Computed values

DFT-PBE predicts that Mo3Mn3B8 (Pmm2) has an energy of formation of -0.45 eV/atom. rigid-ion Morse (force field) gives Ge1 O4 Si1 (No. 65) (+1% uniaxial strain along [001]) (remark: without LO-TO splitting) a top optical phonon of 999 cm-1. PBE+U gives F8 Fe1 Tl2 (No. 14) a largest spin moment on one atom of 4.400 μB. DFT-r2SCAN predicts that K1 Li1 O6 Ta2 (No. 146) (+1.5% biaxial strain in the (0001) plane) has an energy relative to the unstrained cell of 2.947 meV/atom and a mean in-plane stress, positive in tension of 2.829 GPa. SevenNet-l3i5 (machine-learned potential) gives Ge1 Si1 Sn1 (No. 12) (+0.5% biaxial strain in the (001) plane) a volume of 25.9 Å³/atom. DFT-PBE gives RuPtGeSi (P21) (-1.5% biaxial strain in the (010) plane) a lattice constant a of 4.792 Å, a lattice constant b of 4.925 Å, a lattice constant c of 4.818 Å, a density of 11.59 g/cm³, a mean distance to the nearest neighbour of 2.516 Å and a shortest distance from Ge to its first shell of neighbours of 2.534 Å. PET-OMAD-S (machine-learned potential) predicts that Au1 Br1 Ga1 N1 (No. 160) has an energy of formation of 0.17 eV/atom. PET-MAD-S 1.6 (machine-learned potential) predicts that C1 N2 Te1 Zn6 (No. 31) (+3.6% biaxial strain in the (100) plane) has a volume of 19.1 Å³/atom. PET-OMat-S (machine-learned potential) gives As2 B5 Sb3 (No. 44) a bulk modulus of 106 GPa. DFT-PBE gives C5 Ge1 Si4 (No. 8) (+3% biaxial strain in the (100) plane) a density of states within about 0.2 eV of the Fermi level of 0.085 states/eV per atom. DFT-PBEsol gives face-centered cubic Pt a density of states within about 0.2 eV of the Fermi level of 1.791 states/eV per atom, a mean Fermi velocity of 4.367 10⁵ m/s and a melting point of 1832 K. In the lab, Pt (Fm-3m) shows a melting point of 2042 K (CRC Handbook value). PBE0@PBE gives H2 O3 Sn2 (No. 148) (remark: doubtful: the cells may differ in a second way, such as a distortion that only some of them made, so their differences needn't come from the stated change) a calculated band gap of 3.29 eV. SevenNet-l3i5 (machine-learned potential) predicts that monoclinic LiBO₂ (-1.5% uniaxial strain along [001]) (remark: doubtful: it relaxed to a cell whose proportions differ from the given one's by over 8%) has a volume of 9.9 Å³/atom. Experimentally, unstrained LiBO2 (P21/c) has a volume of 9.26 Å³/atom (diffraction). DFT-PBEsol predicts that Al1 La2 O6 Sc1 (No. 87) (at 4 GPa) has a mean electron mass of 0.66 m_e. DFT-PBEsol predicts that Cu2AuIn2 (P3m1) (-1% biaxial strain in the (10-10) plane) has a volume of 17.4 Å³/atom. DFT-PBE predicts that SnCuS2 (P4mm) (at 2 GPa) has a calculated band gap of 0.00 eV.